Within HSE12, HgCu3O2 (P2) is found to have a computed band gap of 0.45 eV.
In the lab, CaCl2 (Pnnm) shows a band gap of 10.5 eV (single crystal, XPS and quantum yield). CaCl2 (P-3m1) was studied in r²SCAN+D3(BJ) (remark: doubtful: two programs disagree under rev-vdW-DF2), where its computed band gap equals 5.79 eV.
AlNb2Mo2W (Cm) was studied in r²SCAN, where its compression modulus equals 214 GPa.
Au2ZnSiS2Se2 (C2) was studied in GGA-PBEsol, where its compression modulus equals 54 GPa.
Within r²SCAN, Y2Sc2AlN5 (R3m) (uniaxial strain ∥ [1-100]: +1%) is found to have a lowest zone-center optical phonon frequency (negative if imaginary) of 102.2 cm^-1.
ordered Sn0.25Si0.75O2 (P2/m) was studied in PET-OMAD-S (machine-learned potential), where its arithmetic mean of the Voigt and Reuss shear moduli equals 164.7 GPa, its polycrystalline Young's modulus (Hill) equals 407.9 GPa, its Poisson's ratio (Voigt–Reuss–Hill average) equals 0.238, its speed of sound (longitudinal, polycrystalline) equals 9.631 km/s, its isotropic aggregate VS equals 5.647 km/s and its elastic Debye temperature θD equals 900.6 K.
CaBiAsO6 (P312) (biaxial ε∥ = -1%, (11-20) plane) was studied in GGA-PBEsol, where its lowest zone-center optical phonon frequency (negative if imaginary) equals 100.4 cm^-1, its ⟨ε∞⟩ equals 4.382 and its static refractive index n(0) averaged over directions equals 2.093.
In2Al4P5As (P3m1) was studied in PET-OMAD-S (machine-learned potential), where its arithmetic mean of the Voigt and Reuss shear moduli equals 35.77 GPa, its polycrystalline Young's modulus (Hill) equals 92.33 GPa, its elastic constant C11 equals 127.7 GPa, its elastic constant C12 equals 49.87 GPa, its elastic constant C13 equals 41.39 GPa and its elastic constant C33 equals 140.9 GPa.
GaBiSe (P21/m) was studied in r²SCAN+rVV10, where its volume equals 29.6 Å³/atom.
SrGaSi (P-6m2) was studied in HSE, where its N(E) within ~0.4 eV of EF equals 0.302 states/eV per atom.
Within GGA-PBEsol, ordered Sc0.5Al0.5N (Cmmm) is found to have a volume of 12.8 Å³/atom.
Within GGA-PBEsol, Mn2OsAl3 (P4/mmm) is found to have a magnetic moment per atom of 0.71 μB per atom.
Within SOGGA11, ReTiB2 (Amm2) is found to have a N(E) within ~0.2 eV of EF of 0.453 states/eV per atom and a Fermi velocity averaged over the Fermi surface of 4.391 10⁵ m/s.
Ag2HgO4 (I41/a) was studied in GGA-PBEsol (remark: without LO-TO splitting), where its top zone-centre optical mode equals 606 cm^-1.
GeSi6C (R3m) (under 5 GPa) was studied in r²SCAN, where its N(E) within ~0.2 eV of EF equals 0.034 states/eV per atom.
Within DD-RSH-CAM, NaGaO2 (R-3m) (biaxial ε∥ = +2%, (0001) plane) is found to have a computed direct gap Eg,dir of 6.813 eV.
As measured, CdIn2S4 (spinel, Fd-3m) has a smallest direct gap of 2.62 eV (300 K, allowed transition, optical). CdIn2S4 (I4/m) was studied in HSE, where its computed direct gap Eg,dir equals 2.536 eV.
In2Ga5P7 (R3m) was studied in r²SCAN, where its formation enthalpy equals -0.45 eV atom⁻¹.
Cu3AgBr4 (P-43m) was studied in MS0, where its volume equals 24.4 Å³/atom.
Within TPSS, ThCr2Si2-type SrRh2As2 is found to have a computed band gap of 0.00 eV.
InGaS2Se (Cmc21) (uniaxial strain ∥ [010]: -1.5%) was studied in LDA, where its volume equals 22.2 Å³/atom.
Experiment gives unstrained Li2S (Fm-3m) a highest zone-centre phonon of 373 cm⁻¹ (powder, Raman spectroscopy). Within GGA-PBEsol, Li2S (Pnma) (biaxial ε∥ = -1.5%, (100) plane) (remark: without LO-TO splitting) is found to have a top zone-centre optical mode of 491 cm^-1.
GaB4P4Sb (Imm2) was studied in PET-OMAD-S (machine-learned potential), where its compression modulus equals 129 GPa.
LaYPdZn (F-43m) was studied in LDA, where its N(E) within ~0.2 eV of EF equals 0.715 states/eV per atom and its Fermi velocity averaged over the Fermi surface equals 3.768 10⁵ m/s.